{"formula": "Ni4As3Bi", "sg": "Imm2", "xc": "PET-OMat-S (machine-learned potential)", "remark": "doubtful: it relaxed to a cell whose proportions differ from the given one's by over 8%", "volume [Å³ per atom]": 15.7}
{"formula": "ordered Al3Si0.5Ge0.5", "sg": "#187", "xc": "DFT (LDA)", "volume [Å³ per atom]": 15.9}
{"formula": "PbGeTi2O6", "sg": "#107", "xc": "MACE-MPA-0 (machine-learned potential)", "volume [Å³ per atom]": 14.3}
{"formula": "TiW3Cu4", "sg": "I4mm", "xc": "PET-MAD-S 1.6 (machine-learned potential)", "volume [Å³ per atom]": 14.0}
{"formula": "Cd12Se9Te2S", "sg": "Cm", "xc": "DFT (PBEsol)", "volume [Å³ per atom]": 29.3}
{"formula": "RbH2CdOI3", "sg": "#9", "xc": "MACE-MPA-0 (machine-learned potential)", "volume [Å³ per atom]": 34.2}
{"formula": "Mg2Sb3", "sg": "P-3m1", "xc": "PET-MAD-S 1.6 (machine-learned potential)", "volume [Å³ per atom]": 28.1}
{"formula": "ordered Ga0.75Al0.25As0.5P0.25Sb0.25", "sg": "#6", "xc": "PET-OMat-S (machine-learned potential)", "volume [Å³ per atom]": 24.4}
{"formula": "Ga4Al3InN8", "sg": "R-3m", "xc": "DFT (PBE)", "volume [Å³ per atom]": 9.7}
{"formula": "Cs12O2Br5Cl3", "sg": "R32", "xc": "SevenNet-0 (machine-learned potential)", "volume [Å³ per atom]": 44.0}
{"formula": "ordered Mg0.5Zn0.5Al2O4", "sg": "#216", "xc": "LDA+U", "volume [Å³ per atom]": 9.2}
{"formula": "Al2NiCo", "sg": "#139", "xc": "PET-OMat-S (machine-learned potential)", "volume [Å³ per atom]": 11.9}
{"formula": "ordered CdGe0.5Si0.5O3", "sg": "#146", "xc": "SevenNet-0+D3(BJ) (machine-learned potential)", "volume [Å³ per atom]": 11.0}
{"formula": "half-Heusler ZnLiAs", "xc": "BLYP", "volume [Å³ per atom]": 18.8}
{"formula": "ordered In0.25Al0.5Ga0.25As0.25P0.25Sb0.5", "sg": "#8", "xc": "DFT (PBEsol)", "volume [Å³ per atom]": 26.3}
{"formula": "SnNiCu2", "sg": "#63", "xc": "DFT (PBE)", "volume [Å³ per atom]": 14.0, "experiment": "SnNiCu2 (Fm-3m): volume 13.26 Å³/atom (diffraction)"}